With DD-r2SCANH, we obtain for Cd₃In₂O₆ (R3m, no. 160) (lattice parameters set to Mg₃In₂O₆ values) a theoretical smallest direct gap of 2.211 eV. As measured, NaSnAs (P63mc) has a smallest direct gap of 0.76 eV (powder, diffuse reflectance). Calculations on NaSnAs (R3m) with PBEsol0 yield a theoretical smallest direct gap of 1.684 eV. Calculations on HfTiGe₂O₈ (I4̄, no. 82) (pressure: 2 GPa) with TPSSh yield a theoretical smallest direct gap of 3.769 eV. Measurements on BN (hexagonal layered, P63/mmc) find a smallest direct gap of 6.36 eV (film, 300 K, photocurrent excitation spectroscopy). Calculations on r-BN (R3m) (+1.5% biaxial strain in the (0001) plane) with r2SCAN+rVV10 yield a theoretical smallest direct gap of 5.256 eV.